crystal & symmetry & method & result & experimental value \\
\hline
monoclinic C$_{10}$H$_{12}$N$_8$S$_2$Zn & C2/c & r2SCAN+rVV10 & unsigned quadrupole coupling constant (QCC) of S 33.9 MHz; highest-frequency S NQR line 17.0 MHz & - \\
CdI2 & R-3m & r2SCAN+rVV10 & average volume per atom 35.9 A^3/atom & CdI2 (P3m1): volume 35.47 Å³/atom (diffraction) \\
monoclinic potassium tin sulfide KSnS$_4$ & P2$_1$/c & HSE06 & computed energy band gap 2.31 eV & band gap 2.16 eV (monoclinic) \\
monoclinic manganese chromium selenide MnCr$_2$Se$_4$ & C2/m & r2SCAN & m$_e$* 2.10 m0 & - \\